| Crystal | Space group | Case | Method | Remark | Result | observed |
|---|---|---|---|---|---|---|
| ordered InOCl0.5Br0.5 | #25 | - | vdW-DF-C09 | doubtful | hole mass (harmonic mean over directions) 1.868 m_e | - |
| WTiMo2O8 | #8 | - | PET-OMat-S (machine-learned potential) | - | lowest optical phonon at the zone centre (negative if imaginary) 96.66 cm⁻¹ | - |
| Ag6CdIn | #123 | - | PET-OMat-S (machine-learned potential) | - | volume 19 Å³/atom | - |
| BaPb2Te2Se | #71 | - | LDA | without LO-TO splitting | highest zone-center phonon 137 cm-1 | - |
| BaAu | Pnma | +1.5% uniaxial strain along [010], other dimensions held | r2SCAN | - | density of states within about 0.2 eV of the Fermi level 0.635 states/eV per atom; energy relative to the unstrained cell 0.929 meV/atom; uniaxial stress, positive in tension 0.728 GPa | - |
| Cs2TaOCl5 | #107 | - | r2SCAN | - | calculated band gap 3.1 eV | - |
| LaKSeTe | #160 | on the lattice of LaTlSeTe | DSH | - | calculated smallest direct gap 3.470 eV | - |
| Hf4Fe3Pt | Pmmm | no spin | r2SCAN | - | density of states within about 0.4 eV of the Fermi level 0.839 states/eV per atom; energy relative to the ferromagnetic start 229.7 meV per Fe atom | - |
| Al3PAs2 | #119 | - | LDA | - | formation energy -0.5 eV/atom | - |
| Hg2Cd3Se4Te | Imm2 | +1% biaxial strain in the (100) plane | SOGGA11 | - | energy relative to the unstrained cell 0.890 meV/atom; mean in-plane stress, positive in tension 0.627 GPa | - |
| BaPbCu2Se2F2 | #99 | - | PBEsol | - | median energy of the optical transitions 4.048 eV | - |
| Co4Ni | #71 | - | PET-OMat-S (machine-learned potential) | - | formation energy 0.0 eV/atom | - |
| Y4Rh3Pt | #123 | - | rMS-RPBEl | - | calculated band gap 0.0 eV | - |
| Nb6CuAsP | #174 | -1.2% biaxial strain in the (0001) plane | r2SCAN | - | volume 16 Å³/atom | - |
| Co4Cu3 | I4/mmm | - | PBEsol | - | volume 11 Å³/atom | - |
| η-Mn3N2 | - | spins ferromagnetic | HSE06 | - | largest spin moment on one atom 3.863 μB | Mn3N2 (I4/mmm): ordered moment = 3.4 μB (for Mn, 11 K, neutron powder diffraction) |